Rh<sub>6</sub>WV in #123 | PBEsol | density of states within about 0.2 eV of the Fermi level 0.669 states/eV per atom | shear modulus (Hill average) 180.6 GPa | Young's modulus (Hill average) 452.0 GPa | elastic constant C11 572.8 GPa | elastic constant C12 128.1 GPa | elastic constant C13 211.7 GPa
tetragonal scheelite BVO, under uniaxial strain of +2% in the [001] direction, other dimensions fixed | MACE-MPA-0 (machine-learned potential) | energy relative to the unstrained cell 2.640 meV/atom | uniaxial stress, positive in tension 3.043 GPa
YTeBr in Pmmn, -1% biaxial strain in the (001) plane | r²SCAN+rVV10 | energy relative to the unstrained cell 2.071 meV/atom | mean in-plane stress, positive in tension -0.952 GPa
disodium oxide in #225 | r²SCAN | theoretical band gap 2.7 eV
ordered MnFe<sub>2</sub>Al<sub>1.5</sub>In<sub>1.5</sub> in #139 | PBEsol (remark: doubtful: the cell and its end members may not have kept one structure) | energy of mixing from MnFe2Al3 and MnFe2In3 in the P4/mmm structure 95.58 meV/atom
PdLi<sub>5</sub> in #189 | PBEsol | lowest optical phonon at the zone centre (negative if imaginary) 120.3 cm⁻¹
Pt5Pd in Cmmm | HSE06 | volume 15 Å³/atom
calcium disulfide in #15 | r²SCAN+D3(BJ)-ATM | volume 22 Å³/atom
RuHfIBr<sub>5</sub> in #8 | r²SCAN+D3(BJ) | volume 30 Å³/atom
ordered In<sub>0.2</sub>Al<sub>0.8</sub>P<sub>0.6</sub>As<sub>0.4</sub> in #44, -2.4% equibiaxial strain in (001) | HSE06 | theoretical smallest direct gap 2.275 eV | energy relative to the unstrained cell 10.30 meV/atom | mean in-plane stress, positive in tension -3.145 GPa
B1 sodium bromide, +1% strain applied along the [110] axis | PET-OMAD-S+D3(BJ) (machine-learned potential) | energy relative to the unstrained cell 0.222 meV/atom | uniaxial stress, positive in tension 0.291 GPa
3R-niobium diselenide | GFN1-xTB (tight binding) (remark: doubtful: it relaxed to a cell whose proportions differ from the given one's by over 8%) | volume 18 Å³/atom; vs experimental value: volume = 21.62 Å³/atom (diffraction)
Sc3CoAl3Ge2 in P-62m | r²SCAN | density of states within about 0.2 eV of the Fermi level 0.296 states/eV per atom
Pt<sub>2</sub>Ge in #194 | SevenNet-l3i5 (machine-learned potential) (remark: doubtful: it relaxed to a cell whose proportions differ from the given one's by over 8%) | volume 16 Å³/atom
Sn<sub>2</sub>MoSe<sub>6</sub> in #12 | r²SCAN+rVV10+SOC | theoretical band gap 0.0 eV
SnSc<sub>2</sub>ZnN<sub>4</sub> in #82 | PET-MAD-S 1.6+D3(BJ) (machine-learned potential) | volume 14 Å³/atom
CuRh<sub>2</sub>W in #47 | PBEsol (remark: without LO-TO splitting) | top optical phonon 243 cm-1
Cd<sub>4</sub>Mg<sub>2</sub>S<sub>3</sub>Se<sub>3</sub> in #156, -1% equibiaxial strain in (0001) | HSE06 | theoretical band gap 2.0 eV
AlCu<sub>2</sub>Mg<sub>2</sub> in #71 | PBEsol (remark: without LO-TO splitting) | top optical phonon 354 cm-1
Ni<sub>5</sub>Zr in #65 | AM05 | volume 12 Å³/atom
Ru<sub>2</sub>MnAs in #225 | LDA (remark: without LO-TO splitting) | top optical phonon 250 cm-1
Y<sub>3</sub>SiC in #221 | OFR2 | volume 22 Å³/atom
ordered AgTe<sub>0.25</sub>S<sub>1.75</sub> in #1 | r²SCAN (remark: without LO-TO splitting) | top optical phonon 445 cm-1
Ni<sub>5</sub>Si in #65 | PET-OMat-S (machine-learned potential) | highest zone-centre vibration of the computed cell 327.0 cm⁻¹